At the DFT-HSE06 level, Ga₅Al₃P₅As₃ (#6) shows a calculated width of the largest electronic gap close to EF of 1.169 eV and a calculated ε(lowest unoccupied) − ε(highest occupied) of 1.169 eV.
At the DFT-HSE06 level, Sn substituting for Sb in InSb (P3m1) (1 in 18) shows a calculated width of the largest electronic gap close to EF of 0.211 eV and a calculated ε(lowest unoccupied) − ε(highest occupied) of 0.000 eV. In experiments on undoped InSb (zincblende, F-43m), the band gap is 0.18 eV (298 K).
At the evGW0@r2SCAN level, a neutral vacant chlorine site in Cs₂HfF₄Cl₂ (#12) (cell size N_atoms = 36) shows a calculated width of the largest electronic gap close to EF of 4.699 eV and a calculated ε(lowest unoccupied) − ε(highest occupied) of 3.643 eV.
At the DFT-r2SCAN level, a neutral Se vacancy (site 3 of 4) in RbCrSnSe4 (Pm) (28-atom cell) shows a calculated width of the largest electronic gap close to EF of 0.360 eV and a calculated ε(lowest unoccupied) − ε(highest occupied) of 0.360 eV.
According to DFT-r2SCAN, a neutral Ba vacancy in Ba2LaRuO6 (R-3) (30-atom cell) (remark: not the ground state) has a calculated width of the largest electronic gap close to EF of 0.396 eV and a calculated ε(lowest unoccupied) − ε(highest occupied) of 0.000 eV.
According to DFT-PBEsol, mercury at the gold position in CsAuTe₂Se (#15) (site fraction 1/6) has a calculated width of the largest electronic gap close to EF of 0.324 eV and a calculated ε(lowest unoccupied) − ε(highest occupied) of 0.000 eV.
At the WC level, Li₂ZnGeSe₄ (#7) shows a calculated width of the largest electronic gap close to EF of 1.898 eV and a calculated ε(lowest unoccupied) − ε(highest occupied) of 1.898 eV. As measured, it has a band gap of 2.5 eV (powder, diffuse reflectance).
At the DFT-PBEsol level, palladium at the silver position in chalcopyrite AgGaS₂ (#122) (dopant: Pd, 12.5%) (remark: doubtful) shows a calculated width of the largest electronic gap close to EF of 0.353 eV. Experimentally, undoped AgGaS2 (I-42d) has a band gap of 2.76 eV (298 K).